Calculated properties

| Crystal | Symmetry | System | Method | Remark | Result | expt. |
|---|---|---|---|---|---|---|
| Pd3Au4Cu | C2/m | (010)-oriented surface, 8.0 Å thin film | PET-MAD-S 1.6 (machine-learned potential) | - | surface energy 1.4 J/m^2 | - |
| Ag3Sn | P63/mmc | - | r2SCAN+rVV10 | - | volume 19 Å3/atom | Ag3Sn (Pmmn): volume = 18.49 Å³/atom (diffraction) |
| RbGaP | C2/m | neutral vacant Ga site, 36-atom simulation cell | DD-RSH-CAM | - | calculated largest energy gap near the Fermi level 0.634 eV; total spin moment per cell 1 μ_B; maximum local spin moment 0.183 μ_B | - |
| CaMgY2 | - | (110)-oriented slab, ~8 Å thick, indexed on the ordered crystal's axes, outermost Ca replaced by Ba | EV93 | - | calculated band gap E_g 0.0 eV | - |
| TiAgZnIn | P4mm | (110)-oriented surface, 8.4 Å thin film | PBEsol | - | DOS near E_F (about ±0.2 eV) 0.724 states/eV per atom | - |
| In5P2AsSb2 | Imm2 | (100)-oriented surface, 6.5 Å thin film | HISS | - | calculated minimum direct band gap 1.311 eV | - |
| CeRuSn | C2/m | - | r2SCAN | - | calculated band gap E_g 0.0 eV | - |
| Mg2SnSiAs4 | I-4 | - | MS2 | doubtful: it includes the strain energy of another functional's geometry | formation energy from the elements -0.4 eV/atom | - |
| Mo2S2SeTe | Pm | sheet, 3 layers | rVV10 | - | energy of cleavage 0.5 J/m^2 | - |
| Pt3Cu4Sn | P-1 | - | SevenNet-l3i5 (machine-learned potential) | - | volume 14 Å3/atom | - |
| Sc2ZrNiAu2Al3 | Amm2 | (010)-oriented surface, 18.7 Å thin film | LDA | - | DOS near E_F (about ±0.2 eV) 0.655 states/eV per atom | - |
| Sr4GaSi3 | Pmm2 | Al replacing Si (site 1 of 3), 1 in every 12 substituted | PBEsol | - | energy of substitution 0.6 eV | - |